Computed values

rev-vdW-DF2 gives HfS3 [Cmcm] a theoretical lowest direct band-gap energy E_dir of 0.898 eV. In experiments on HfS3 (monoclinic ZrSe3-type, P21/m), the smallest direct gap is 2.3 eV (nanostructure, UV-vis-NIR absorption).